Task: estimate the SG4 result for Ba1 Pt1 in P6₃/mmc, #194 (remark: without LO-TO splitting).
Answer: ω_max(Γ) 158 cm^-1

Task: estimate the DFT (PBEsol) result for In4BiSb3 in P-43m (+1.6% uniaxial strain along [001]) (remark: without LO-TO splitting).
Answer: ω_max(Γ) 166 cm^-1

Task: estimate the hybrid DFT (HSE06) result for AgCuBr6 in R-3 (remark: without LO-TO splitting).
Answer: ω_max(Γ) 196 cm^-1

Task: estimate the PET-MAD-S 1.6 (machine-learned potential) result for Hf1 O2 in P4₂/nmc, #137 ([001]–[110] shear strain: +5.4%) (remark: without LO-TO splitting).
Answer: ω_max(Γ) 689 cm^-1
Experimentally, unstrained Hf1 O2 (P21/c) has a highest zone-centre phonon of 773 cm⁻¹ (Raman scattering).

Task: estimate the DFT (PBEsol) result for Ga3AlPAs3 in Pmm2 (remark: without LO-TO splitting).
Answer: ω_max(Γ) 412 cm^-1

Q: What does DFT (PBEsol) give for ordered Mg₀.₅Cd₀.₅S in P3m1, #156 (remark: without LO-TO splitting)?
A: The ω_max(Γ) is 327 cm^-1.

Task: estimate the r2SCAN+D3(BJ) result for Ga3 In1 S2 Te2 in P3m1, #156 (at 3 gigapascals) (remark: without LO-TO splitting).
Answer: ω_max(Γ) 320 cm^-1

Task: estimate the hybrid DFT (HSE06) result for MgTiZn in P4/nmm (on the lattice of MgHfZn) (remark: without LO-TO splitting).
Answer: ω_max(Γ) 245 cm^-1

Q: What does SevenNet-l3i5 (machine-learned potential) give for Ag2 Mn1 Pb1 Te4 in I4̄2m, #121 (remark: without LO-TO splitting)?
A: The ω_max(Γ) is 207 cm^-1.

Q: What does DFT (r2SCAN) give for 2H-YCuO₂ in P6₃/mmc, #194 (remark: without LO-TO splitting)?
A: The ω_max(Γ) is 733 cm^-1.

Q: What does DFT (r2SCAN) give for Nb1 Si2 Ti2 in P4/mbm, #127 (uniaxial strain ∥ [110]: +3%, transverse dimensions constant) (remark: without LO-TO splitting)?
A: The ω_max(Γ) is 455 cm^-1.

Q: What does hybrid DFT (HSE06) give for Au2 Pd1 Zn2 in R3̄m, #166 (at 3 gigapascals) (remark: without LO-TO splitting)?
A: The ω_max(Γ) is 183 cm^-1.

Task: estimate the vdW-DF result for Ca1 O3 Pd1 in C2/m, #12 (remark: without LO-TO splitting).
Answer: ω_max(Γ) 589 cm^-1

Task: estimate the PET-MAD-S 1.6 (machine-learned potential) result for As1 Ba1 H1 Hg1 in P4/nmm, #129 (-1.5% (001) biaxial strain) (remark: without LO-TO splitting).
Answer: ω_max(Γ) 759 cm^-1

Task: estimate the DFT (r2SCAN) result for Ca1 S3 in Aea2, #41 (at the lattice parameters of SrS₃) (remark: without LO-TO splitting).
Answer: ω_max(Γ) 480 cm^-1

Task: estimate the CHGNet 0.3.0 (machine-learned potential) result for C1 Hf3 O2 in Immm, #71 (+2% (001) biaxial strain) (remark: without LO-TO splitting).
Answer: ω_max(Γ) 578 cm^-1

Task: estimate the PET-MAD-S 1.6 (machine-learned potential) result for α-WP₂ (-1.5% uniaxial deformation along [100]) (remark: without LO-TO splitting).
Answer: ω_max(Γ) 454 cm^-1
Experimentally, unstrained WP2 (C2/m) has a highest zone-centre phonon of 508 cm⁻¹ (single crystal, Raman scattering).

Task: estimate the HSE12s result for orthorhombic NiGe (remark: without LO-TO splitting).
Answer: ω_max(Γ) 276 cm^-1

Task: estimate the DFT (r2SCAN) result for Ru2NiAl3 in P-3m1 (at 2.5 GPa) (remark: without LO-TO splitting).
Answer: ω_max(Γ) 370 cm^-1

Task: estimate the PET-OMat-S (machine-learned potential) result for Ca1 Ir2 P1 Si1 in I4mm, #107 (remark: without LO-TO splitting).
Answer: ω_max(Γ) 466 cm^-1

Task: estimate the PET-OMat-S (machine-learned potential) result for ordered Cd₀.₆Hg₀.₄Se in R3m, #160 (remark: without LO-TO splitting).
Answer: ω_max(Γ) 178 cm^-1

Q: What does DFT (PBEsol) give for Al2 As3 In3 P2 in R3m, #160 (-0.5% (0001) biaxial strain) (remark: without LO-TO splitting)?
A: The ω_max(Γ) is 428 cm^-1.

Task: estimate the Stillinger-Weber (force field) result for greenockite (CdS) (-1.5% uniaxial deformation along [11̄00]) (remark: without LO-TO splitting).
Answer: ω_max(Γ) 387 cm^-1
Experiment gives CdS (F-43m) a highest zone-centre phonon of 246 cm⁻¹ (film, 4.1 nm, 100 K, in situ resonant Raman).

Task: estimate the PET-OMat-S (machine-learned potential) result for W3Rh5 in Amm2 (at 3 GPa) (remark: without LO-TO splitting).
Answer: ω_max(Γ) 251 cm^-1